formula & symmetry & case & theory & result & observed \\
\hline
CaSi$_2$ & I4/mmm & - & r2SCAN meta-GGA & mass density 2.218 g/cc; mean distance to the closest neighbouring atom 2.438 Å; a-axis length 4.225 Å; c-axis length 8.072 Å; average distance from the Si site to its first coordination shell 2.186 Å & CaSi2 (C12, R-3m): density 2.5 g/cm³ \\
hexagonal Y2O2S & P-3m1 & - & DFT (PBEsol) & mass density 5.016 g/cc; mean distance to the closest neighbouring atom 2.367 Å; a-axis length 3.761 Å; c-axis length 6.535 Å; average distance from the Y site to its 4 nearest neighbors 2.253 Å & density 4.9 g/cm³ (Tb-activated phosphor), a = 3.784 Å (powder XRD) \\
antifluorite Li$_2$Te & - & - & DFT (PBEsol) & mass density 3.506 g/cc; mean distance to the closest neighbouring atom 2.792 Å; a-axis length 6.448 Å; average distance from the Te site to its 8 nearest neighbors 2.792 Å & density 3.39 g/cm³ (fluorite, X-ray), a = 6.5 Å (fluorite, X-ray diffraction) \\
3C-SiC & - & ε_[001] = +1%, uniaxial & DFT (PBEsol) & mass density 3.206 g/cc; mean distance to the closest neighbouring atom 1.889 Å; smallest first-neighbour distance of silicon 1.889 Å; largest Si–ligand distance in the first coordination shell 1.889 Å; average lateral strain -0.254 % & unstrained SiC (cubic, F-43m): density 3.2 g/cm³ (298 K) \\
lithium nitrate & R-3c, No. 167 & - & DFT (PBEsol) & mass density 2.424 g/cc; mean distance to the closest neighbouring atom 1.435 Å; a-axis length 4.688 Å; c-axis length 14.89 Å; average distance from the Li site to its 6 nearest neighbors 2.132 Å & density 2310 kg/m³, a = 4.692, c = 15.215 Å (single crystal, single-crystal X-ray diffraction) \\
CuY & Pm-3m & - & DFT (PBEsol) & mass density 6.286 g/cc; mean distance to the closest neighbouring atom 2.968 Å; a-axis length 3.428 Å; average distance from the Cu site to its 8 nearest neighbors 2.968 Å & a = 3.476 Å (CsCl type, 298 K) \\
RbScS$_2$ & R-3m & - & DFT (PBEsol) & mass density 3.430 g/cc; mean distance to the closest neighbouring atom 2.756 Å; a-axis length 3.810 Å; c-axis length 22.48 Å; average distance from the Sc site to its 6 nearest neighbors 2.599 Å & a = 3.83 Å (single crystal, single-crystal X-ray diffraction) \\
KCu$_2$Se$_2$ & I4/mmm & - & DFT (PBEsol) & mass density 5.186 g/cc; mean distance to the closest neighbouring atom 2.625 Å; a-axis length 3.878 Å; c-axis length 13.80 Å; average distance from the K site to its 8 nearest neighbors 3.379 Å & - \\
NaCl & - & - & DFT (PBEsol) & mass density 2.200 g/cc; mean distance to the closest neighbouring atom 2.804 Å; a-axis length 5.609 Å; average distance from the Na site to its 6 nearest neighbors 2.804 Å & density 2.2 g/cm³ (rock salt, 290 K), a = 5.64 Å (cubic) \\
CsZnCl$_3$ & Pm-3m & - & r2SCAN meta-GGA & mass density 4.021 g/cc; mean distance to the closest neighbouring atom 2.713 Å; a-axis length 5.011 Å; average distance from the Zn site to its 6 nearest neighbors 2.505 Å & - \\
D022 TiAl$_3$ & I4/mmm & - & DFT (PBEsol) & mass density 3.435 g/cc; mean distance to the closest neighbouring atom 2.698 Å; a-axis length 3.816 Å; c-axis length 8.555 Å; average distance from the Ti site to its 12 nearest neighbors 2.810 Å & density 3.4 g/cm³, a = 3.848, c = 8.596 Å \\
NaSn & P4/mmm & - & DFT (PBEsol) & mass density 4.659 g/cc; mean distance to the closest neighbouring atom 3.185 Å; a-axis length 3.185 Å; c-axis length 4.978 Å; average distance from the Sn site to its 12 nearest neighbors 3.300 Å & - \\
NbV$_3$Fe$_4$Sb$_4$ & P-43m & - & DFT (PBEsol) & mass density 8.269 g/cc; mean distance to the closest neighbouring atom 2.490 Å; a-axis length 5.769 Å; average distance between Nb and its 4 nearest neighbours 2.524 Å; average distance between V and its 4 nearest neighbours 2.490 Å & - \\
Ir & - & - & DFT (PBEsol) & mass density 22.67 g/cc; mean distance to the closest neighbouring atom 2.710 Å; a-axis length 3.833 Å; average distance from the Ir site to its 12 nearest neighbors 2.710 Å & density 22.4 g/cm³ (298 K, rounded value), a = 3.84 Å \\
RbCl & Pm-3m & - & DFT (PBEsol) & mass density 3.418 g/cc; mean distance to the closest neighbouring atom 3.367 Å; a-axis length 3.887 Å; average distance from the Rb site to its 8 nearest neighbors 3.367 Å & RbCl (cubic, Fm-3m): density 2.76 g/cm³ (298 K) \\
Hf2Si & I4/mcm & - & DFT (PBEsol) & mass density 11.73 g/cc; mean distance to the closest neighbouring atom 2.706 Å; a-axis length 6.507 Å; c-axis length 5.150 Å; average distance from the Si site to its 10 nearest neighbors 2.732 Å & density 11.7 g/cm³ (tetragonal, calculated from lattice constants), a = 6.48, c = 5.21 Å (tetragonal) \\